1. (010) Cd3S2Se surface (Imm2), t_film = 18.8 Å: optB86b-vdW electron affinity 4.85 eV
2. (11-20) ordered Sc0.5In0.5N surface (P3m1), t_film = 7.1 Å: HSE06 electron affinity 2.88 eV
3. BiSSbTe2, two-dimensional (2D) nanosheet: AM05 electron affinity 4.31 eV
4. WMoS3Se (Cm), sheet, 3 layers: vdW-DF-cx (remark: doubtful) electron affinity 5.14 eV
5. GeSb2STe3 (R3m), sheet, 2 layers: HSE06 (remark: doubtful) electron affinity 4.71 eV
6. B2 KCl (Pm-3m), (110) surface, 15.9 Å film: PBE0@PBE electron affinity 0.68 eV; vs measured: KCl (Fm-3m): electron affinity 0.4 eV
7. MoS6W2 (Cm), two-dimensional (2D) nanosheet, thickness 1 layer: rVV10 electron affinity 4.25 eV
8. (100) ordered Sn0.5Si0.5 surface (Pmma), 8.4 Å slab, dangling bonds saturated with H: LDA electron affinity 3.54 eV
9. SeTe2Y2, Sb_Te in a sheet, 1/14 substitution: HSE03 (remark: doubtful) electron affinity 5.45 eV
10. (11-20) w-boron nitride surface, t_film = 5.1 Å: PBE electron affinity 2.64 eV; vs measured: BN (cubic, F-43m): electron affinity -0.3 eV
11. LaYS3 (P3m1), (11-20) surface, 9.0 Å film: SCAN electron affinity 2.50 eV
12. (110) cubic cesium iodide surface, t_film = 13.2 Å: HSE06@PBE electron affinity 1.38 eV; vs measured: CsI (Pm-3m): electron affinity 0.1 eV
13. skippenite (Bi2Se2Te), two-dimensional (2D) nanosheet, thickness 1 layer: HSE06@PBE electron affinity 4.50 eV
14. (10-10) indium nitride surface, t_film = 12.2 Å: PBE electron affinity 4.79 eV; vs measured: InN (P63mc): electron affinity 5.8 eV
15. (110) gallium phosphide surface, t_film = 11.7 Å: PBEsol electron affinity 4.28 eV; vs measured: electron affinity 3.74 eV ((110) face, photoemission ionisation energy less the band gap)
16. BiTeI (P3m1), sheet, 1 layer: PBE+D3(BJ) (remark: doubtful) electron affinity 4.29 eV
17. (010) ordered Mg0.25Zn0.75O surface (Cm), t_film = 6.5 Å: PBEsol electron affinity 4.11 eV
18. (010) ordered In0.2Ga0.4Al0.4As surface (Cm), t_film = 4.1 Å: LDA electron affinity 3.78 eV
19. GeSiO4 (P21), (001) surface, 7.0 Å film: PBEsol electron affinity 5.13 eV
20. MgHgSeTe (R3m), (11-20) surface, 4.4 Å film: PBEsol electron affinity 3.74 eV
21. SSeSn (P2_1/m), two-dimensional (2D) nanosheet, 2-layer stack: HSE03 electron affinity 5.17 eV
22. CrGeTe3, substitutional vanadium on the Cr site in a sheet, 1/6 substitution: PBE electron affinity 4.96 eV
23. (11-20) lanthanum yttrium oxide surface (P-3m1), t_film = 5.6 Å: r2SCAN+D3(BJ)-ATM electron affinity 1.14 eV
24. (100) ordered InP0.8As0.2 surface (Imm2), t_film = 8.5 Å: PBEsol electron affinity 3.84 eV